Formula, Symmetry, Method, Result, experiment
TiS₃, No. 11, HSE06 hybrid DFT, theoretical min. direct gap 1.12 eV, band gap = 1.3 eV
Pb2ZrS4, Pbam, HSE06 hybrid DFT, theoretical min. direct gap 1.79 eV, -
Ag2Mo2O7, P-1, HSE06 hybrid DFT, theoretical min. direct gap 2.49 eV; bandgap calculated with spin–orbit coupling (SOC) 2.37 eV, "smallest direct gap = 2.71 eV (diffuse reflectance), band gap = 2.63 eV (diffuse reflectance)"
Al2Te2Se, Imm2, HSE06 hybrid DFT, theoretical min. direct gap 2.70 eV; bandgap calculated with spin–orbit coupling (SOC) 2.58 eV, -
Ga2V4O9, P-3c1, HSE06 hybrid DFT, theoretical min. direct gap 2.32 eV, -
beta-Cu₂HgI₄, No. 121, HSE06 hybrid DFT, theoretical min. direct gap 1.80 eV; bandgap calculated with spin–orbit coupling (SOC) 1.56 eV, "Cu2HgI4 (I-42m): band gap = 1.96 eV (film, optical measurement)"
RbYTe₂, No. 194, HSE06 hybrid DFT, theoretical min. direct gap 2.92 eV; bandgap calculated with spin–orbit coupling (SOC) 1.72 eV, -
Ba6SrHf(BO3)6, R-3, HSE06 hybrid DFT, theoretical min. direct gap 6.28 eV, -